Calculated properties

## Nb2CN(010) slab (Pmmn), d_slab = 6.6 Å
GGA-PBE results
vacuum work function: 3.32 eV

## low cristobalite (SiO2)
SevenNet-0+D3(BJ) (machine-learned potential) results
mean atomic volume: 13.9 Å3/atom
measured: volume 14.36 Å³/atom (301 K, diffraction)

## TiHfSr2O6 (I4/m)
GGA-PBE results
cell parameter a: 5.671 Å
c lattice constant: 8.131 Å

## Fe2B (I4/mcm), substitutional C impurity at the B site (C_B), dopant: C, 25%
revPBE results
electronic density of states near the Fermi level (within about 0.4 eV): 0.802 states/eV per atom
spin polarisation near the Fermi level: -15.59 %
net μ_spin per cell: 14.18 Bohr magnetons
largest local spin magnetic moment μ_spin: 1.923 Bohr magnetons

## Al2CuAg (P2/m)
GGA-PBE results
cell parameter a: 4.614 Å
lattice parameter b: 2.920 Å
c lattice constant: 4.898 Å

## ordered W0.5Mo0.5Se2 (P-3m1), substitutional Sb impurity at the W site (Sb_W), site fraction 1/6
LDA results
remark: doubtful
net μ_spin per cell: 0.000 Bohr magnetons
largest local spin magnetic moment μ_spin: 0.000 Bohr magnetons

## HgTe, (110) film, about 7 Å thick, with S for the outermost Te
HSE06@PBE results
calculated smallest valence-to-conduction band gap at the same k-point: 0.752 eV

## NbHfS4 (P2/m)
GGA-PBEsol results
electronic density of states near the Fermi level (within about 0.2 eV): 0.376 states/eV per atom

## 3C-SiC (F-43m), Ga substituting for Si, 1 in 16
GGA-PBE results
remark: doubtful: it includes the strain energy of another functional's geometry
energy of substitution: 2.57 eV

## Ti(10-10) slab (P6/mmm), d_slab = 16.7 Å
LDA results
γ_surf: 2.40 J m-2
measured: Ti (phase not stated): mean surface energy 1.69 J/m² (at the melting point)

## SnSi2 (P-1)
GFN1-xTB (tight binding) results
mean atomic volume: 24.9 Å3/atom

## PdAs2 (Pa-3), neutral Pd vacancy, 24-atom cell, As-rich
PET-OMat-S (machine-learned potential) results
formation energy E_f: 2.33 eV

## TaFeLaKO6 (P4mm), neutral O vacancy (V_O) (site 2 of 4), 30-atom supercell, elemental reference states
AM05 results
remark: not the ground state; doubtful: it includes the strain energy of another functional's geometry
formation energy E_f: 4.60 eV

## ThTiB4 (Cmmm), Lu substituting for Th, 1 in 4
GGA-PBEsol results
energy of substitution: 0.21 eV

## TiIrSi2 (Pmn21), (100) surface, 3.9 Å film
r²SCAN results
remark: doubtful: it includes the strain energy of another functional's geometry
γ_surf: 1.57 J m-2

## InAlSc4N6(010) slab (Cmmm), d_slab = 13.4 Å
GGA-PBE results
ionization potential (IP): 3.81 eV

## ZnSiS3 (Cc), (010) surface, 11.1 Å film
GGA-PBE results
ionization potential (IP): 6.01 eV

## Co (Fm-3m), (001) surface, 15.6 Å film
vdW-DF-cx results
electronic density of states near the Fermi level (within about 0.2 eV): 1.183 states/eV per atom
spin polarisation near the Fermi level: -73.29 %
largest local spin magnetic moment μ_spin: 1.808 Bohr magnetons

## SnCs4Te4 (P-43m)
HSE06 results
calculated VBM–CBM gap: 2.09 eV

## AlGa2PSb2(11-20) slab (P3m1), d_slab = 4.2 Å
GGA-PBEsol results
average nearest-neighbour interatomic distance: 2.458 Å
distance between the top and bottom atomic planes of the slab: 2.914 Å
shortest interatomic distance: 2.296 Å

## TaKRb2O8 (I-42m)
HSE06 results
calculated largest Eg near the Fermi energy: 5.427 eV
calculated occupied-unoccupied gap: 5.427 eV

## Al5P4As (I-4m2), Ge substituting for P (site 1 of 2), 1 in 12
GGA-PBEsol results
cell parameter a: 3.903 Å
c lattice constant: 27.87 Å
average nearest-neighbor distance at the 4-coordinate dopant site: 2.449 Å
relative variation of the volume per atom: 1.116 %

## ThCr2Si2-type Rh2BaAs2(101) slab (I4/mmm), d_slab = 11.5 Å
rev-vdW-DF2 results
vacuum work function: 4.08 eV

## GaAuTe2 (R3m)
GGA-PBE results
remark: doubtful
average band velocity magnitude at EF: 4.361 10⁵ m/s